DFT results

Ti6Ga2C (P-3m1) was studied in r²SCAN, where its formation energy equals -0.53 eV/atom.

Within strained cells' stresses (r2SCAN), CdZn4Te5 (P3m1) is found to have a longitudinal elastic constant cl (input to AMSET) of 76 GPa.

Sc3Bi2Te (C2/m) (gap: HSE06) was studied in r2SCAN, with independent particles, where its thickness for OD 3 at 193 nm equals 56 nm, its 193 nm refractive index (RI) of the film equals 1.56 and its extinction coefficient k of the film at 193 nm equals 1.95.

Fe2Co3Si (Cmmm) was studied in r²SCAN, where its volume per atom equals 11.2 Å3/atom.

Experiment gives Mn3Ge (Pm-3m) an ordered moment of 0.87 μB (powder, for Mn, saturation magnetisation per Mn). Experiment gives Mn3Ge (D0_22, I4/mmm) a saturation magnetisation of 0.09 T (298 K). L12 Mn3Ge (Pm-3m) was studied in r²SCAN, where its maximum magnetic moment on an individual atom equals 3.51 μ_B, its magnetization equals 0.00 T, its magnitude of the spin polarization at the Fermi level equals 0.00 % and its energy of the lowest non-ferromagnetic order relative to the ferromagnetic state equals -115 meV per magnetic atom.

a CaCu5-type YCu5(11-21) slab was studied in r²SCAN, where its E_vac − EF equals 3.93 eV.

Within the Boltzmann equation for a metal (r2SCAN, scaled by Ziman's formula, with PBEsol's spin-orbit correction), HfTaN (P3m1) (spin-orbit: if heavy) is found to have a r2SCAN Ziman electron-phonon resistivity at 77 K, SOC-corrected where applicable of 2.66 micro-ohm cm.

Within r²SCAN, BiNiO3 (P21/c) is found to have a width of the spectral range with hyperbolic behavior of 0.00 eV, a chroma C* of 7, a CIE 1976 lightness (L*) of 60.3, a red–green coordinate a* of 1, a b* color value (+ yellow, − blue) of 7 and a solar absorptance αs (flat surface) of 64 %.

Mn2CrSbO6 (R3) was studied in r²SCAN, where its formation energy equals -1.97 eV/atom.

Experiment gives ZnSe (F-43m) a surface energy of 0.6 J/m² ((110) face, fracture energy, fracture experiments). Within r2SCAN+rVV10, the (10-12) surface of ZnSe (P6222) is found to have a γ_surf of 0.49 J/m².

Within r2SCAN+D4, ZrBi (Cmcm) is found to have a ρ of 9.90 g/cm3, a formation energy with respect to competing phases of -52 meV per atom and a N(EF) of 0.62 per eV per atom.

barium nickel trioxide (P6_3cm) (temperature: 300) was studied in r2SCAN+U, where its lattice thermal conductivity along the c axis at room temperature (BTE, r2SCAN+U) equals 38.22 W/m·K.

Nb2CAs MAX phase (P63/mmc) was studied in r²SCAN, where its r2SCAN square-wire resistivity ρ (w = 8 nm, T = 300 K, any SOC correction included) equals 25.9 micro-ohm cm, its electron transport relaxation time τtr at room temperature (Drude model, r2SCAN, incl. any SOC correction) equals 10.3 fs, its phonon contribution to the electrical resistivity at 77 K (Ziman formula) equals 1.85 micro-ohm cm, its Drude plasma frequency from r2SCAN, SOC-corrected where applicable equals 5.13 eV, its r2SCAN phonon-limited temperature coefficient of resistivity α at room temperature with any correction for spin-orbit coupling equals 0.411 % per K and its resistivity anisotropy ρ_max/ρ_min (r2SCAN, with any spin-orbit correction) equals 1.37.

AgHg2InSe4 (I-42m) was studied in r2SCAN+rVV10, where its ρ equals 6.89 g/cm3, its formation energy with respect to competing phases equals 13 meV per atom and its cohesive energy equals 2.63 eV/atom.

AcB6 (Pm-3m) was studied in r²SCAN, where its volume per atom equals 10.6 Å3/atom.

Rb2NdP5O15 (Cc) was studied in at 0 K, r2SCAN, where its largest component of the clamped Pockels tensor equals 0.81 pm/V, its max. n³r^S/ε (ε parallel to the field) equals 0.49 pm/V and its maximum clamped electro-optic figure of merit n³r equals 3.3 pm/V.

Within r2SCAN+D4, Cd3O(OH)4 (P-3m1) is found to have a bulk elastic modulus of 57 GPa.

Within Boltzmann equation in r2SCAN, Y2ScN3 (P-3m1) is found to have an off-diagonal fraction κOD/κL at room temperature (BTE, r2SCAN) of 4.01 %, a ratio of largest to smallest principal lattice thermal conductivity at room temperature from the phonon Boltzmann equation at the r²SCAN level of 1.08, a r2SCAN BTE phonon thermal conductivity κph in the direction of poorest heat conduction at room temperature of 11.27 W/m·K, a mean fractional phonon linewidth at room temperature from r²SCAN Boltzmann transport calculations of 2.13 % and an average κL (r2SCAN, 300 K) of 11.8 W/m·K.

Within r²SCAN, Ga2AlAsSe3 (P1) (temperature: 300) is found to have a lattice thermal conductivity κL in the c direction at room temperature from the phonon BTE with the r2SCAN functional of 9.99 W/m·K and a κL(isotopically pure)/κL(natural) − 1 (r2SCAN, 300 K) of 2.4 %.

copper antimony ditelluride (Pnma) was studied in r2SCAN+rVV10, where its magnetic moment per atom equals 0.00 μB per atom.

MoNiB2 (Pnma) (spin-orbit: if heavy) was studied in linear response in r2SCAN, where its r2SCAN electron-phonon coupling constant λ including any spin-orbit correction equals 0.28.

stannite Cu2CdSiTe4 was studied in r2SCAN+rVV10, where its volume per atom equals 27.6 Å3/atom.

ZnInAlO4 (Cmcm) was studied in HSE, where its calculated band-gap energy equals 3.34 eV.

ThCu3 (Cmcm) was studied in r²SCAN, where its second-highest principal plasma energy divided by the highest equals 0.82, its solar absorptance αs (flat surface) equals 36 %, its light transmittance τv of a layer of thickness 10 nm under daylight illumination equals 25 %, its −ε1/ε2 at 633 nm equals 0.33, its reflectance R at λ = 633 nm equals 62 % and its polarization-dependent reflectance difference (633 nm) equals 9 points.

a MnCoGa2(103) slab (P4/mmm) was studied in r²SCAN, where its γ_surf equals 1.42 J/m².

Within r²SCAN, OsPt4 (R-3m) is found to have a bulk elastic modulus of 296 GPa.

Ra2Y2O5 (Pbam) was studied in r²SCAN, where its G equals 38 GPa and its Young's modulus of elasticity equals 99 GPa.

Within HSE06 with spin-orbit coupling where it matters, Ga3PSe3 (R3m) is found to have an average electron effective mass of 0.24 m₀.

Rb6Si10O23 (Amm2) was studied in r2SCANh, where its ε∞ equals 2.33, its lowest Γ-point optical vibrational wavenumber equals 36 cm^-1 and its highest zone-centre phonon wavenumber with the longitudinal-optical (LO) correction equals 1170 cm^-1.

Within anisotropic Eliashberg theory in PBEsol, ZrTi3N4 (Pm-3m) is found to have a superconducting transition temperature from anisotropic Eliashberg theory of 11.4 K.

Within r2SCAN+rVV10, Ge2Te3 (P-31m) is found to have a phonon mean free path at 50% cumulative lattice thermal conductivity at room temperature (BTE, r2SCAN) of 30.7 nm and a four-phonon scattering fraction for heat-carrying modes at room temperature from the Boltzmann transport equation with r2SCAN of 6.0 %.

Sc4ZrN5 (I4/m) (spin-orbit: if heavy) was studied in linear response in r2SCAN, where its λep equals 0.26.